With PBEsol, we obtain for BiAsO3 (space group Pna21, No. 33) a volume of 17 Å³/atom.
With r2SCAN, we obtain for the Y-Zr compound YZr2 (space group P6/mmm, No. 191) a volume of 26 Å³/atom.
With r2SCAN, we obtain for SbP (space group Fm-3m, No. 225) a volume of 22 Å³/atom.
Experiment gives NbPS (Immm) a volume of 16.08 Å³/atom (diffraction). With r2SCAN, we obtain for NbPS (space group Immm, No. 71) a volume of 16 Å³/atom.